Simulation summary

| compound | space group | system | theory | remark | atomic volume [Å³/atom] | expt. |
|---|---|---|---|---|---|---|
| rutile SnO2 | - | under uniaxial strain of -2% in the [001] direction | rigid-ion Morse (force field) | - | 11.9 | unstrained SnO2 (P42/mnm): volume = 11.91 Å³/atom (diffraction) |
| In5As3Sb2 | I-4m2 | -1.6% biaxial strain in the (001) plane | MACE-MPA-0 (machine-learned potential) | - | 31.8 | - |
| Cr4FeMnS8 | F-43m | - | PBEsol | not the ground state | 17.3 | - |
| T2-V5B2Si | - | under uniaxial strain of +1% in the [110] direction | r2SCAN | - | 11.1 | unstrained V5B2Si (I4/mcm): volume = 11.38 Å³/atom (diffraction) |
| CaCeCuO4 | Aem2 | +1% biaxial strain in the (001) plane | LDA | - | 12.1 | - |
| Hg5PbSeTe5 | P3m1 | - | PBE | - | 37.6 | - |
| B3 AlP | - | (001)-plane biaxial strain: +1% | PBE | - | 21.4 | - |
| MoW3 | R-3m | (11-20)-plane biaxial strain: +2.4% | EAM (force field) | - | 16.3 | - |
| FeNiLuO4 | R3m | (0001)-plane biaxial strain: +2.4% | PBE | - | 12.1 | - |
| Sn2V2S7Se | P3m1 | under uniaxial strain of +1% in the [11-20] direction | PET-OMat-S+D3(BJ) (machine-learned potential) | - | 20.2 | - |
| Zn2Ga3AlO8 | R-3m | -1.5% biaxial strain in the (0001) plane | MACE-MPA-0 (machine-learned potential) | - | 10.3 | - |
| SnTiBa2O6 | P4mm | under uniaxial strain of +3% in the [110] direction | PET-MAD-S 1.6+D3(BJ) (machine-learned potential) | - | 13.6 | - |
| PtRbCsI6 | F-43m | - | revTPSS | - | 42.1 | - |
| Zr6MnTe2 | P-62m | - | PBE | - | 21.4 | - |
| B2NP | R3m | ordered, space group Pm, 50% unlike pairs | GFN1-xTB (tight binding) | - | 9.0 | - |
| ZrHfSe4 | P-3m1 | - | PBE+D3(BJ) | - | 24.3 | - |
| Co3Fe13 | P4/mmm | (001)-plane biaxial strain: +3% | PBE | - | 11.9 | - |
| AlGaAs2 | Pmc21 | - | PBE | - | 23.8 | - |
| VZr3O8 | Pm-3m | - | r2SCAN | - | 10.5 | - |
| siderite (FeCO3) | - | under uniaxial strain of +1.5% in the [1-100] direction | PET-OMat-S (machine-learned potential) | - | 10.3 | unstrained FeCO3 (R-3c): volume = 9.77 Å³/atom (diffraction) |
| GaAlS3 | Cm | - | AM05 | - | 19.0 | - |
| GeSi7 | Pm | - | PBEsol | - | 20.3 | - |
| zincblende CdSe | - | (111)-plane biaxial strain: +0.75% | Stillinger-Weber (force field) | - | 28.0 | unstrained CdSe (P63mc): volume = 28.05 Å³/atom (diffraction) |
| cubic TiBaO3 | - | - | PBEsol | - | 12.6 | volume = 12.87 Å³/atom (diffraction) |